Simulation summary

Formula  Symmetry  Case  Method  Remark  Atomic volume [A^3/atom]  experimental value
MnFe<sub>4</sub>B<sub>2</sub>P  I4/mcm  (100) in-plane biaxial strain of -3%  CHGNet 0.3.0 (machine-learned potential)  -  9.4  -
thorium germanate  I4<sub>1</sub>/amd  ε_[100] = -2%, uniaxial  SevenNet-0 (machine-learned potential)  -  14.5  unstrained ThGeO4 (I41/amd): volume = 14.24 Å³/atom (diffraction)
CsHgSbSe<sub>3</sub>  Cmc2<sub>1</sub>  (100) in-plane biaxial strain of -2%  DFT (LDA)  -  28.9  -
o-hafnium oxide  Pca2<sub>1</sub>  (010) in-plane biaxial strain of +2.4%  PET-OMat-S (machine-learned potential)  -  11.6  unstrained HfO2 (P21/c): volume = 11.53 Å³/atom (diffraction)
GdB12  Fm-3m  +2% uniaxial strain along [110]  DFT-PBEsol  -  8.1  -
FeCoB  Cm  ε_[010] = -0.8%, uniaxial  DFT-PBEsol  -  8.5  -
NbAsP  Cm  at 8 gigapascals  DFT-PBEsol  -  15.9  -
novgorodovaite (CaCH<sub>2</sub>O<sub>3</sub>Cl)  -  (001) in-plane biaxial strain of -2%  SevenNet-l3i5 (machine-learned potential)  -  12.1  unstrained CaCH2O3Cl (C2/m): volume = 11.88 Å³/atom (diffraction)
Sr<sub>3</sub>Hf<sub>3</sub>In<sub>2</sub>C<sub>2</sub>  P-4m2  -  DFT (LDA)  -  21.8  -
ordered Ta<sub>0.25</sub>Nb<sub>0.75</sub>N  C2  ordered C2 structure with 38% unlike-atom pairs  DFT-PBEsol  -  10.6  -
CsSnI2Br  P4/mmm  -  DFT-r2SCAN  -  45.7  -
Fe2CoNi  P3m1  -  EAM (force field)  -  11.3  -
SrRuO3  P4/mmm  -  DFT-PBE  -  12.5  SrRuO3 (Pnma): volume = 12.08 Å³/atom (diffraction)
titanium dioxide  Fd-3m  -  DFT-PBEsol  -  24.2  TiO2 (P42/mnm): volume = 10.40 Å³/atom (diffraction)
bismuth telluride  R-3m  (0001) in-plane biaxial strain of -0.5%  GFN1-xTB (tight binding)  -  30.2  unstrained Bi2Te3 (R-3m): volume = 33.95 Å³/atom (diffraction)
TaVC2  P4/mmm  -  DFT-r2SCAN  -  10.2  -
CsPbI<sub>2</sub>Br perovskite  P4/mmm  -  DFT-PBEsol  -  46.2  CsPbI2Br (P21/m): volume = 48.16 Å³/atom (295 K, diffraction)
ordered WS<sub>1.5</sub>Se<sub>0.5</sub>  P3m1  at 3 gigapascals  PET-OMat-S+D3(BJ) (machine-learned potential)  -  17.3  -
ReW2O9  P-3m1  -  SCAN  -  13.5  -
Fe5Ni3  C222  +1% biaxial strain in the (001) plane  EAM (force field)  doubtful: it relaxed to a cell whose proportions differ from the given one's by over 8%  11.1  -
iron selenide  Cmme  at 4 gigapascals  rev-vdW-DF2  -  16.8  FeSe (P4/nmm) at ambient pressure: volume = 19.66 Å³/atom (295 K, diffraction)
TiNbSi<sub>2</sub>  R-3m  -  LAK  -  17.0  -
ordered Sn<sub>0.125</sub>Si<sub>0.875</sub>C  Pm  (001) in-plane biaxial strain of +0.75%  PET-OMAD-S (machine-learned potential)  -  11.1  -
CaScMnO<sub>4</sub>  P2<sub>1</sub>2<sub>1</sub>2<sub>1</sub>  -  PBE+U  -  13.6  -
B2 CoFe  Pm-3m  at 6 gigapascals  DFT (LDA)  -  10.3  CoFe (Pm-3m) at ambient pressure: volume = 11.66 Å³/atom (diffraction)
TiNb<sub>3</sub>O<sub>8</sub>  Immm  -  PET-OMat-S (machine-learned potential)  -  11.9  -
TaV<sub>2</sub>N<sub>3</sub>  P-3m1  -  SevenNet-l3i5 (machine-learned potential)  -  9.4  -
kalsilite (KAlSiO<sub>4</sub>)  P6<sub>3</sub>  (0001) in-plane biaxial strain of +1%  DFT-PBEsol  -  14.7  unstrained KAlSiO4 (P63): volume = 14.32 Å³/atom (diffraction)
AlB<sub>3</sub>N<sub>4</sub>  P-4m2  (110) in-plane biaxial strain of -3%  PET-OMat-S (machine-learned potential)  -  6.7  -
ReGe<sub>2</sub>  C2/m  -  PET-MAD-S 1.6 (machine-learned potential)  -  16.2  -
Rh  Fm-3m  -  DFT (LDA)  -  13.3  volume = 13.75 Å³/atom (diffraction)
MgAl<sub>2</sub>HfO<sub>6</sub>  P4/mmm  -  DFT-PBE  -  9.7  -